Task: estimate the PBEsol result for Cd4HgTe2Se3 in Cm, no. 8 (remark: doubtful: it relaxed to a cell whose proportions differ from the given one's by over 8%; without LO-TO splitting).
Answer: highest phonon wavenumber at q = 0 (without LO–TO splitting) 189 cm^-1

Q: What does r2SCAN give for Si4Ge3Sn in Pmm2, no. 25 (+1.5% (010) biaxial strain) (remark: without LO-TO splitting)?
A: The highest phonon wavenumber at q = 0 (without LO–TO splitting) is 397 cm^-1.

Task: estimate the rVV10 result for C34H24Te2 in C2/c, no. 15 (remark: without LO-TO splitting).
Answer: highest phonon wavenumber at q = 0 (without LO–TO splitting) 3118 cm^-1

Q: What does PBEsol give for Co2CuIn4 in C2/m (remark: without LO-TO splitting)?
A: The highest phonon wavenumber at q = 0 (without LO–TO splitting) is 239 cm^-1.

Task: estimate the EAM (force field) result for MoAg in R-3m (remark: without LO-TO splitting).
Answer: highest phonon wavenumber at q = 0 (without LO–TO splitting) 191 cm^-1

Task: estimate the PET-OMat-S (machine-learned potential) result for Sc2InSe in R-3m (remark: without LO-TO splitting).
Answer: highest phonon wavenumber at q = 0 (without LO–TO splitting) 253 cm^-1

Q: What does r2SCAN+D3(BJ) give for C18H8N4O2 in P21/c, no. 14 (at 2 gigapascals) (remark: without LO-TO splitting)?
A: The highest phonon wavenumber at q = 0 (without LO–TO splitting) is 3238 cm^-1.

Task: estimate the PET-MAD-S 1.6 (machine-learned potential) result for LiGeP in P63mc, no. 186 (remark: without LO-TO splitting).
Answer: highest phonon wavenumber at q = 0 (without LO–TO splitting) 369 cm^-1

Task: estimate the PET-OMat-S (machine-learned potential) result for Co2AlGe in Fm-3m, no. 225 (remark: without LO-TO splitting).
Answer: highest phonon wavenumber at q = 0 (without LO–TO splitting) 310 cm^-1

Q: What does PBEsol give for TaMoSi2C4 in P3m1, no. 156 (remark: without LO-TO splitting)?
A: The highest phonon wavenumber at q = 0 (without LO–TO splitting) is 760 cm^-1.

Task: estimate the PET-OMat-S (machine-learned potential) result for TbMn4Au in F-43m, no. 216 (remark: not the ground state; without LO-TO splitting).
Answer: highest phonon wavenumber at q = 0 (without LO–TO splitting) 210 cm^-1

Q: What does rev-vdW-DF2 give for Re3Ge in Pm-3n, no. 223 (remark: without LO-TO splitting)?
A: The highest phonon wavenumber at q = 0 (without LO–TO splitting) is 210 cm^-1.

Task: estimate the r2SCAN result for InAlPSb in P-4m2, no. 115 (remark: without LO-TO splitting).
Answer: highest phonon wavenumber at q = 0 (without LO–TO splitting) 382 cm^-1

Q: What does PBEsol give for Cs2AlH5 in P4/mmm (remark: without LO-TO splitting)?
A: The highest phonon wavenumber at q = 0 (without LO–TO splitting) is 1468 cm^-1.

Q: What does PBEsol give for anatase TiO2 in I41/amd (-1% biaxial strain in the (001) plane) (remark: without LO-TO splitting)?
A: The highest phonon wavenumber at q = 0 (without LO–TO splitting) is 645 cm^-1.
Experimentally, unstrained TiO2 (anatase, I41/amd) has a highest zone-centre phonon of 639 cm⁻¹ (powder, Raman).

Q: What does PET-OMAD-S (machine-learned potential) give for HfC12 in Fm-3m (remark: without LO-TO splitting)?
A: The highest phonon wavenumber at q = 0 (without LO–TO splitting) is 1001 cm^-1.